Calculated properties

According to r2SCAN, a neutral Ge vacancy (V_Ge) in ordered Ge0.5Si0.5O2 [Cmmm] (24-atom supercell, referenced to the pure elements) (remark: doubtful: it includes the strain energy of another functional's geometry) has a formation energy of 11.63 eV.
At the PBEsol level, Pt substituting for Co (next to 6 Co, 1 Ge and 6 Si) in Co4GeSi3 [R3] (12.5% Pt) shows a lattice constant a of 6.316 Å, a lattice constant c of 7.843 Å, a mean distance from the doped site to its 13 nearest neighbours of 2.617 Å and a change in volume per atom of 3.972 %.
At the PBEsol level, NbYO4 [P2/c] shows a bulk modulus of 161 GPa.
At the PBEsol+D3 level, tetragonal SiS2 shows a theoretical widest gap near the Fermi level of 2.828 eV and a theoretical gap between filled and empty levels of 2.828 eV.
At the PBEsol level, the (11-20) face of TaSiC2 [P63mc] (4.8 Å slab) shows a mean distance to the nearest neighbour of 1.877 Å, a distance between the film's outermost nuclei of 3.293 Å and a shortest distance between two atoms of 1.788 Å.
According to PBEsol, the (010) surface of In2BrI [Amm2] (7.0 Å film) has an electron affinity of 3.71 eV.
According to PBE, the (110) face of zincblende BiGa [F-43m] (13.4 Å slab) (remark: doubtful) has a work function of 4.05 eV.
At the r2SCAN level, a neutral H interstitial in In4P3Sb [P-43m] (32-atom cell) shows a largest shift of a host atom of 0.589 Å.
According to PBEsol, L12 Cu3Al has a volume of 12.0 Å³/atom.
At the r2SCAN level, substitutional In on the Al site (In_Al) (next to 8 Al, 2 Ti and 2 W) in Al6WTi [C2/m] (substitution level 1/18) shows a substitution energy of 1.20 eV.
At the PBE level, substitutional Bi on the Mo site (Bi_Mo) (site 2 of 2) in MoN [P63/mmc] (substitution level 1/16) shows a density of states within about 0.4 eV of the Fermi level of 0.434 states/eV per atom.
According to LDA, alpha-MgH2 has a theoretical widest gap near the Fermi level of 3.393 eV and a theoretical gap between filled and empty levels of 3.393 eV.
According to r2SCAN, the (001) face of CoRuSi2 [P21] (13.7 Å slab) (remark: doubtful: it includes the strain energy of another functional's geometry) has a surface energy of 2.16 J/m2.
According to SevenNet-0 (machine-learned potential), Y2O3 [R-3c] has a volume of 15.0 Å³/atom. Measurements on Y2O3 (Ia-3) find a volume of 14.89 Å³/atom (diffraction).
At the optB88-vdW level, layered CoLiO2 shows a theoretical widest gap near the Fermi level of 1.144 eV and a theoretical gap between filled and empty levels of 1.144 eV.
At the PBEsol level, the (010) surface of SnGe4Se2Te3 [Cm] (8.2 Å film) shows an ionization potential of 4.68 eV.
At the WC level, B1 TiC shows a density of states within about 0.4 eV of the Fermi level of 0.160 states/eV per atom.
At the LDA level, Sn substituting for Al (site 2 of 3) in CrAl3O6 [R3] (1 in 12) shows a theoretical widest gap near the Fermi level of 1.775 eV and a theoretical gap between filled and empty levels of 0.000 eV.
At the PBE level, the (10-10) face of Sn2AgAu [P-3m1] (7.4 Å slab) (remark: doubtful: it includes the strain energy of another functional's geometry) shows a surface energy of 0.67 J/m2.
At the LDA level, a nanosheet of PbI2 [Cmce] (1-layer-thick film) shows a theoretical band gap of 2.41 eV. Measurements on PbI2 (R-3m) find a band gap of 2.8 eV (film, 2 layers, scanning tunnelling spectroscopy).
According to PBEsol, Al substituting for Si (site 1 of 5) in GeSi5N8 [Pm] (10% Al) has a lattice constant a of 7.758 Å, a lattice constant b of 2.951 Å, a lattice constant c of 7.747 Å, a mean distance from the doped site to its 4 nearest neighbours of 1.824 Å and a change in volume per atom of 1.681 %.
At the HSE06 level, substitutional Bi on the Te site (Bi_Te) (next to 2 Cd, 1 Mg and 1 Zn) in ordered Mg0.25Cd0.5Zn0.25Te [Amm2] (substitution level 1/16) shows a theoretical widest gap near the Fermi level of 0.805 eV and a largest spin moment on one atom of 0.261 μB.
At the PBEsol level, neutral antisite Si on the Ni sublattice (Si_Ni) (site 3 of 3) in Ni3PdSi4 [Pm] (32-atom supercell, referenced to the pure elements) shows a formation energy of 2.58 eV.
According to LDA, Ru [Fm-3m] has a volume of 13.2 Å³/atom. As measured, Ru (P63/mmc) has a volume of 13.57 Å³/atom (diffraction).